Calculated properties

Compound	Space group	Case	Functional	Remark	Result	experimental value
FePtRhGe	F-43m	-	GGA-PBEsol	-	density 12.87 g/cm³; mean distance to the nearest neighbour 2.614 Å; lattice constant a 6.037 Å; mean distance from the Pt site to its 8 nearest neighbours 2.614 Å	-
Sr3SSe2	Immm	-	LDA+SOC	-	theoretical smallest direct gap 2.425 eV	-
NbAs	P-6m2	-	HSE06 hybrid DFT	-	theoretical band gap 0.00 eV	NbAs (I41md): band gap 0 eV (metallic, no gap)
Zr3Sc3Ru2Pd4	I4/mmm	+1.6% (110) biaxial strain	HSE06 hybrid DFT	doubtful	energy relative to the unstrained cell 7.802 meV/atom	-
YAuZn2Ge	I4mm	-	GGA-PBEsol	-	resistivity times mean free path, ρλ (in the basal plane) 14.86 10⁻¹⁶ Ω m²; resistivity times mean free path, ρλ (along c) 25.61 10⁻¹⁶ Ω m²; Poisson's ratio (Hill average) 0.305; longitudinal speed of sound in a polycrystal 4.256 km/s; transverse speed of sound in a polycrystal 2.254 km/s; elastic Debye temperature 284.8 K	-
SnGe8Pb3	Pmm2	-	r2SCAN meta-GGA	without LO-TO splitting	highest zone-center phonon 254 cm-1	-
potassium chromite (KCrO2)	Cmcm	-	DD-r²SCANH	-	largest spin moment on one atom 2.629 μB	-
magnesium tantalate (MgTa2O6)	C2/m	-	GGA-PBEsol	-	volume 12.3 Å³/atom	MgTa2O6 (P42/mnm): volume 11.38 Å³/atom (diffraction)
Cs2KNb3O9	P3m1	-	r2SCAN meta-GGA	-	formation energy -2.66 eV/atom	-
Ta10VMo	C2/m	-	PET-OMat-S (machine-learned potential)	-	bulk modulus 189 GPa	-
GdAuF6	R-3	-	HSE06 hybrid DFT	-	largest spin moment on one atom 6.891 μB	-
WPt	Pmma	on the lattice of TaPt	GGA-PBEsol	-	density of states within about 0.2 eV of the Fermi level 0.712 states/eV per atom; mean Fermi velocity 3.788 10⁵ m/s; Drude plasma energy (mean over directions) 4.936 eV; resistivity times mean free path, ρλ (mean over directions) 9.933 10⁻¹⁶ Ω m²	-
AlB2-type zirconium diboride	-	-	WC	-	density of states within about 0.4 eV of the Fermi level 0.104 states/eV per atom	-
indium fluoride (InF3)	R-3c	-	GGA-PBEsol	doubtful	mean linear thermal expansion coefficient at 300 K 32.62 10⁻⁶/K; thermal expansion coefficient across the c axis at 300 K 55.76 10⁻⁶/K; thermal expansion coefficient along the c axis at 300 K -13.67 10⁻⁶/K	-
ordered Sc0.5Al0.5N	P4/mmm	+2.4% (001) biaxial strain	DD-r²SCANH	-	theoretical band gap 1.92 eV	-
ScAuCu	Cmcm	-	r2SCAN meta-GGA	-	volume 17.2 Å³/atom	-
In3Ga3SeS2Te3	P1	-	r²SCAN+D3(BJ)	-	formation energy -0.52 eV/atom	-
Sr2LuWO6	C2/m	[100], [010] shear strain component = +4.5%	HSE12	-	theoretical band gap 0.00 eV	-
davemaoite (calcium metasilicate)	Pm-3m	+2% strain along [001], no Poisson relaxation	DFT-LDA	-	static dielectric constant 23.4	unstrained CaSiO3 (wollastonite, P-1): static permittivity 6.6
iron disilicide (FeSi2)	I4/mcm	-	GGA-PBEsol	not the ground state	volume 12.0 Å³/atom	FeSi2 (P4/mmm): volume 12.88 Å³/atom (diffraction)
KTlS	P3m1	-	HLE17	-	theoretical band gap 2.39 eV	-
Li2TiN2	P-3m1	uniaxial strain ε = -1.2% along [1-100]	r2SCAN meta-GGA	-	static dielectric constant 135.6	-
Ta2CuCS2	P3m1	-	DFT-LDA	-	density of states within about 0.2 eV of the Fermi level 0.224 states/eV per atom	-
ordered Mg0.5Zn0.5S	I-42d	+3% strain along [110], no Poisson relaxation	HISS	-	lowest optical phonon at the zone centre (negative if imaginary) 109.8 cm⁻¹	-